Computed values

At the r2SCAN meta-GGA level, 33R-CSi (ε_[11-20] = -3%, uniaxial) shows a harmonic average of the effective mass of holes over crystal directions of 0.651 m_e, an E_strain of 15.44 meV atom⁻¹ and an axial stress under uniaxial loading (tensile positive) of -16.23 GPa. As measured, unstrained CSi (α, hexagonal, P63mc) has a hole mass of 1 m_e.

At the DFT (PBE) level, O6PbSrTi2 (#123) (remark: doubtful) shows a harmonic average of the effective mass of holes over crystal directions of 1.470 m_e.

According to DFT (PBE), LaLuO3 (#12) (ε_[010] = -1.5%, uniaxial) (remark: doubtful) has a harmonic average of the effective mass of holes over crystal directions of 2.071 m_e.

At the DFT (PBEsol) level, Pb2SeTe (#8) (remark: doubtful) shows a harmonic average of the effective mass of holes over crystal directions of 0.121 m_e.

At the rSCAN level, Al3PAs2 (Cmc21) (+1.5% uniaxial strain along [010]) shows a harmonic average of the effective mass of holes over crystal directions of 0.367 m_e, an E_strain of 1.912 meV atom⁻¹ and an axial stress under uniaxial loading (tensile positive) of 1.867 GPa.

According to mBJ, AlGa2InSb4 (#6) has a harmonic average of the effective mass of holes over crystal directions of 0.087 m_e.

At the DFT (PBEsol) level, alpha-Ga2O3 (R-3c) shows a harmonic average of the effective mass of holes over crystal directions of 1.351 m_e.

According to r2SCAN meta-GGA, Cs3CuS (#194) has a harmonic average of the effective mass of holes over crystal directions of 3.415 m_e.

According to DFT-LDA, S2Sb2Te (#109) (remark: doubtful: it relaxed to a cell whose proportions differ from the given one's by over 8%) has a harmonic average of the effective mass of holes over crystal directions of 0.428 m_e.

At the DFT (PBE) level, Al2BiLaO6 (#155) shows a harmonic average of the effective mass of holes over crystal directions of 1.867 m_e.

At the PBE+D3 level, GaAl6N7 (R3m) shows a harmonic average of the effective mass of holes over crystal directions of 0.764 m_e.

At the GLLB-SC level, Cd6SSe2Te3 (P3m1) shows a harmonic average of the effective mass of holes over crystal directions of 0.212 m_e.

At the DFT-LDA level, Mo2SSe3 (#156) shows a harmonic average of the effective mass of holes over crystal directions of 0.892 m_e.

At the PBE+D3(BJ) level, FLiNP (#160) (using the LiAsNF cell parameters) shows a harmonic average of the effective mass of holes over crystal directions of 1.378 m_e.

At the SCAN level, Ge3SnTe4 (#8) (+2.4% isotropic strain within the (001) plane) shows a harmonic average of the effective mass of holes over crystal directions of 0.117 m_e, an E_strain of 5.669 meV atom⁻¹ and an average in-plane stress (σxx + σyy)/2 (tensile > 0) of 1.327 GPa.

At the r2SCAN meta-GGA level, K2TaNbO6 (P4mm) (+2% biaxial strain in the (001) plane, other dimensions held) (remark: doubtful) shows a harmonic average of the effective mass of holes over crystal directions of 1.496 m_e.

According to r2SCAN meta-GGA, CaSnHf2O6 (Amm2) has a harmonic average of the effective mass of holes over crystal directions of 0.772 m_e.

At the DFT (PBEsol) level, GeO6Si2 (#21) (+1% isotropic strain within the (010) plane) (remark: doubtful) shows a harmonic average of the effective mass of holes over crystal directions of 2.818 m_e.

At the DFT (PBEsol) level, O7P2Pb2 (#14) (+3% isotropic strain within the (001) plane) shows a harmonic average of the effective mass of holes over crystal directions of 1.166 m_e, an E_strain of 4.580 meV atom⁻¹ and an average in-plane stress (σxx + σyy)/2 (tensile > 0) of 1.774 GPa.

According to DFT (PBEsol), 2H-Si (ε_[0001] = +1.6%, uniaxial) has a harmonic average of the effective mass of holes over crystal directions of 0.261 m_e, an E_strain of 3.113 meV atom⁻¹ and an axial stress under uniaxial loading (tensile positive) of 3.109 GPa. In the lab, unstrained Si (phase not stated) shows a hole mass of 0.16 m_e (smallest effective mass).

At the r2SCAN meta-GGA level, 2H-AgInO2 (P63/mmc) (-3% biaxial strain in the (0001) plane, other dimensions held) (remark: doubtful) shows a harmonic average of the effective mass of holes over crystal directions of 1.116 m_e.

At the r2SCAN meta-GGA level, perovskite KO3Ta (+1.6% isotropic strain within the (111) plane) (remark: doubtful) shows a harmonic average of the effective mass of holes over crystal directions of 1.516 m_e.

According to mBJ, CdMgO4Zn2 (#6) has a harmonic average of the effective mass of holes over crystal directions of 1.230 m_e.

According to DFT (PBEsol), AlInN4Sc2 (#160) (R3m chemical order, 30% hetero-pairs) has a harmonic average of the effective mass of holes over crystal directions of 0.623 m_e and a configurational energy relative to the ordered R-3m structure containing 40% unlike pairs of -6.920 meV atom⁻¹.

At the DFT-LDA level, Ge4Si7Sn (#8) (remark: doubtful: the gap is so narrow that the bands may be inverted) shows a harmonic average of the effective mass of holes over crystal directions of 0.153 m_e.

According to optB88-vdW, HgS2Zn (#156) has a harmonic average of the effective mass of holes over crystal directions of 0.169 m_e, a G_VRH of 20.00 GPa, an aggregate Young's modulus Y (VRH) of 54.07 GPa, an elastic modulus C11 of 83.03 GPa and an elastic modulus C12 of 47.46 GPa.

According to SCAN, NaNbO2S (P4/mmm) (at 15 GPa) (remark: doubtful) has a harmonic average of the effective mass of holes over crystal directions of 0.228 m_e.

According to AM05, HfO4Zr (#59) (+1% axial strain along [100] at fixed cross-section) (remark: doubtful) has a harmonic average of the effective mass of holes over crystal directions of 1.661 m_e.

At the DFT-LDA level, AsBiSe2Te (#160) shows a harmonic average of the effective mass of holes over crystal directions of 0.113 m_e.

According to r2SCAN meta-GGA, a two-dimensional crystal of MgS2Sn (εxx = +4%, other strain components zero, x ∥ shortest lattice vector) (remark: doubtful) has a harmonic average of the effective mass of holes over crystal directions of 1.270 m_e.

According to DFT-LDA, 3R-MoS2 (#160) has a harmonic average of the effective mass of holes over crystal directions of 0.697 m_e. Measurements on MoS2 (2H, P63/mmc) find a hole mass of 0.8 m_e (in the basal plane, 20 K, ARPES).

At the LDA (VWN) level, BaHI (#129) (under +3.38% shear between [100] and [001]) shows a harmonic average of the effective mass of holes over crystal directions of 0.647 m_e.